First-principles data

| formula | symmetry | system | experiment | method | remark | result |
|---|---|---|---|---|---|---|
| Cd1 Ge2 Na2 S6 | Cc | - | - | PBE0 | - | computed band gap 4.14 eV |
| Ag5 Cs1 Te3 | P4$_2$/mnm | - | - | rVV10 | - | computed band gap 0.00 eV |
| Be | P6$_3$/mmc | - | shear modulus = 141 GPa (293 K, low reliability), Young's modulus = 289 GPa (I-70A commercial grade), Poisson's ratio = 0.05 (hexagonal), C11 = 292.3 GPa (single crystal, 298 K, adiabatic), C12 = 26.7 GPa (single crystal, 298 K, adiabatic), C13 = 14 GPa (hcp, single crystal) | DFT (r2SCAN) | - | isotropic shear modulus 167 GPa; isotropic Young's modulus 346 GPa; isotropic Poisson's ratio 0.0379; elastic constant C11 326 GPa; elastic constant C12 27.3 GPa; elastic constant C13 4.4 GPa |
| Ba4 Ga4 Se12 Sn1 | P$\bar{4}$2$_1$c | - | volume = 28.69 Å³/atom (153 K, diffraction) | r2SCAN+D3 | - | volume 28.9 Å³/atom |
| half-Heusler TiPtSn | F$\bar{4}$3m | - | a = 6.16 Å (diffraction) | vdW-DF3-opt2 | - | lattice constant a 6.188 Å |
| Ba2 O15 P5 Rb1 | Pc | - | - | DFT (r2SCAN) | - | formation energy -2.67 eV/atom |
| wurtzite GaN | - | - | shear modulus = 121 GPa (hexagonal, Voigt average of measured single-crystal stiffnesses), Young's modulus = 295 GPa (nanoindentation), Poisson's ratio = 0.18 (single crystal, 298 K), C11 = 373 GPa (wurtzite, 300 K), C12 = 145 GPa (298 K), C13 = 110 GPa (wurtzite, 298 K) | RPBE | - | isotropic shear modulus 101 GPa; isotropic Young's modulus 251 GPa; isotropic Poisson's ratio 0.241; elastic constant C11 308 GPa; elastic constant C12 103 GPa; elastic constant C13 72.5 GPa |
| Ge3 Ti5 | P6$_3$/mcm | - | - | MS2 | - | spin moment of Ti 0.00 μB |
| rock-salt CaSe | Fm-3m | - | - | r2SCANh | - | isotropic shear modulus 36.5 GPa; isotropic Young's modulus 88.9 GPa; isotropic Poisson's ratio 0.217; elastic constant C11 117 GPa; elastic constant C12 20.0 GPa; elastic constant C13 20.0 GPa |
| fayalite (Fe$_2$SiO$_4$) | - | - | a = 4.816, b = 10.447, c = 6.083 Å (olivine, 10 K, Pbnm setting, neutron powder diffraction, on the paper's own axes) | r2SCAN+D3 | D3 may have made this false | lattice constant a 10.349 Å; lattice constant b 6.074 Å; lattice constant c 4.841 Å |
| Ce1 Te3 | Cmcm | - | b = 26.02 Å (single crystal, X-ray diffraction, on the paper's own axes) | vdW-DF-cx | - | lattice constant a 4.383 Å; lattice constant b 25.014 Å; lattice constant c 4.384 Å |
| B1 LiCl | - | - | a = 5.14 Å (298 K) | r2SCANh | - | lattice constant a 5.108 Å |
| O4 Tb1 V1 | I4$_1$/amd | - | C11 = 240 GPa, C12 = 55 GPa | PBE0 | - | isotropic shear modulus 53.4 GPa; isotropic Young's modulus 142 GPa; isotropic Poisson's ratio 0.330; elastic constant C11 250 GPa; elastic constant C12 45.7 GPa; elastic constant C13 88.2 GPa |
| Ge3 Ni1 Y1 | Cmmm | - | - | DFT (r2SCAN) | - | formation energy -0.61 eV/atom |
| Ir3 La1 | R$\bar{3}$m | - | - | r2SCANh | - | magnetic moment 0.00 μB/atom |
| Ba3Cr2O8 | R-3m | - | volume = 15.68 Å³/atom (296 K, diffraction) | HSE06+D3 | - | volume 15.2 Å³/atom |
| rock-salt EuTe | Fm-3m | - | ordered moment = 6.94 μB (NaCl type, for Eu, extrapolated to 0 K) | BEEF-vdW | - | spin moment of Eu 6.92 μB |
| corundum-type Mg$_4$Nb$_2$O$_9$ | - | - | - | revPBE+D3 | of the electrons alone, at long wavelengths | refractive index 2.01; birefringence 0.0211 |
| szomolnokite (FeSO$_4$·H$_2$O) | C2/c | - | bulk modulus = 45 GPa (high-pressure diffraction) | r2SCAN+D4 | - | bulk modulus 55 GPa |
| A15 Cr$_3$Ga | Pm$\bar{3}$n | - | formation enthalpy = -47.2 kJ/mol, or -0.1223 eV/atom (powder, 298 K, direct synthesis calorimetry) | DFT (LDA) | - | formation energy -0.09 eV/atom |
| Mn1 O3 Si1 | P2$_1$/c | - | - | r2SCAN+U | - | elastic constant C33 119 GPa; elastic constant C44 56.7 GPa; elastic constant C66 55.7 GPa |
| minium (Pb$_3$O$_4$) | - | structure from r2SCAN relaxation | band gap = 2.1 eV (n-type) | LC-ωPBE | - | computed band gap 6.68 eV |
| Br1 S1 Sb1 | Pnma | - | a = 8.2, b = 3.95, c = 9.7 Å (diffraction, on the paper's own axes) | DFT (PBEsol) | - | lattice constant a 8.157 Å; lattice constant b 3.911 Å; lattice constant c 9.856 Å |
| MgCu2-type ZrFe$_2$ | - | - | a = 7.04 Å (MgCu2 type (C15)) | MS2 | - | lattice constant a 6.978 Å |